Calculated properties

1. InN (F-43m), -0.8% biaxial strain in the (001) plane: DFT-r2SCAN lowest zone-centre optic mode frequency (negative when imaginary) 458.6 cm-1
2. Mg9InAl2 (P4/mmm): SG4 atomic volume 21 Å^3/atom
3. Cu3ScIn2O6 (C2/m): DFT-r2SCAN transverse elastic wave velocity in the polycrystal 2.605 km/s, Debye temperature from elastic constants 367.4 K
4. ordered In0.5Ga0.5S0.5Se0.5 (P63mc): rVV10 Hill shear modulus 14.73 GPa, modulus of elasticity (Hill average) 37.97 GPa, C11 70.94 GPa, C12 21.66 GPa, C13 13.97 GPa
5. AuCd2InS4 (I-42m): BLYP+SOC (remark: doubtful: it includes the strain energy of another functional's geometry) E_form -0.5 eV atom⁻¹
6. L12 Ni3Al, under biaxial strain of +1.6% in the (001) plane, other dimensions fixed: DFT-r2SCAN DOS within ~0.2 eV of EF 0.571 states/eV per atom, avg. Fermi velocity vF 3.076 10⁵ m/s, spin polarization near EF -62.58 %, largest on-site spin moment 0.359 μ_B, strain energy per atom 7.413 meV atom⁻¹, average of the two in-plane principal stresses (tension taken as positive) 6.471 GPa [experiment: unstrained Ni3Al (cubic Cu3Au type (L1_2), Pm-3m): ordered moment 0.075 μB (for Ni, magnetisation)]
7. cinnabar-type CdTe, (10-10)-plane biaxial strain: -1.2%: DFT-HSE06 computed lowest direct bandgap 1.002 eV [experiment: unstrained CdTe (cubic, F-43m): band gap 1.44 eV (direct)]
8. V5Zn (Cmmm): DFT-r2SCAN computed band gap 0.0 eV